* PdZnF₆ in R3̄: r2SCAN+rVV10 cell volume per atom 11.7 Å^3/atom; vs measured: volume = 12.10 Å³/atom (diffraction)
* half-Heusler NiTbSb in F4̄3m: r²SCAN (remark: 4f moments left out) magnetic moment 0.00 μ_B/atom
* ⅔ H + ⅓ F on diamond (111) at +2% strain: VASP (PBE) grafting energy (ΔE_graft) 0.272 eV per site, vacuum level relative to the conduction band minimum 1.13 eV
* double perovskite NbScBa₂O₆: r²SCAN magnetic moment 0.00 μ_B/atom
* YKTe₂ in R3̄m, Sb_{Te} defect: r2SCAN+rVV10, against HSE06's band edges donor ionization energy ΔED from the conduction band edge 1.97 eV, dopant acceptor ionisation energy (Ea − Ev) 0.69 eV, deepest defect level measured from the nearest band edge 0.69 eV
* beta-MoMgO₄ in C2/m: r²SCAN magnetic moment 0.00 μ_B/atom
* ZrGeSi₂ in Cmcm: r²SCAN cell volume per atom 18.5 Å^3/atom
* ThAuN(0001) in R3̄m: band alignment in G0W0 (on r2SCAN's bands) ionization energy (G0W0) 4.91 eV, G0W0 electron affinity of the most stable surface 4.69 eV
* MgLiCl₃ in R3̄: r2SCAN+rVV10 cell volume per atom 19.7 Å^3/atom
* TiN: the TiN(001) surface with 2 O and 1 H added, and 1 N removed, structure 583fa9: our DFT code (PBEsol) E − E_initial -0.23 eV
* NiCa in Pm3̄m: r²SCAN magnetic moment 0.10 μ_B/atom
* ZnS2O6F2 in I-4: r²SCAN magnetic moment 0.00 μ_B/atom
* Ni₄YLa in F4̄3m: r2SCAN+rVV10 E_form -0.30 eV/atom
* Al₄Pa in Imma, Hᵢ defect: r²SCAN binding energy of a single interstitial H atom 0.05 eV, ΔV_rel(H_i) 0.7 Å^3, H-induced change in net cell magnetic moment (one atom added) 0.00 Bohr magnetons
* Si(110) covered with 3 atomic planes of ZnS and topped with Pt: our DFT code (LDA) n-type Schottky barrier height 0.937 eV, midgap state density (log10) 13.12 per eV and cm², work of separation 1.44 J/m^2
* PdHfAs(112̄1) in P6̄2m: RPBE E_ads(H) from RPBE -0.69 eV, energy of adsorption of CO (GGA-RPBE) -1.77 eV, RPBE adsorption energy of H relative to that of CO 1.08 eV
* CoP₂ in P2₁/c: r²SCAN crystal density 5.17 g cm⁻³, decomposition energy ΔEd (compound minus competing phases) -10 meV atom⁻¹, cohesive energy 4.35 eV/atom; vs measured: density = 5.08 g/cm³ (monoclinic, 300 K)
* Fe₂AsS₃ in P2₁: r²SCAN crystal density 5.54 g cm⁻³, decomposition energy ΔEd (compound minus competing phases) 75 meV atom⁻¹, cohesive energy 3.88 eV/atom
* Rh₂PrP₂ in P4/nmm: r²SCAN cell volume per atom 16.7 Å^3/atom
* Ga₉Zr₃H in P3̄m1: r²SCAN cell volume per atom 16.1 Å^3/atom
* CdTe:As ([As] = 10^17.3 cm⁻³, growth temperature 600 °C, anion share 0.1): VASP (PBEsol with hybrid band edges) log10 of the hole concentration in cm⁻³ 16.69, acceptor level EA 0.0729 eV, log₁₀ of the solute saturation concentration in cm⁻³ 18.39, solute supersaturation Δμ -0.293 eV
* Pd₆SiSb₂ in P6̄2m: r²SCAN E_form -0.53 eV/atom
* K3ZnAlO4 in I222: r²SCAN magnetic moment 0.00 μ_B/atom
* Al₂SrS₄ in I4/m: r²SCAN E_form -1.61 eV/atom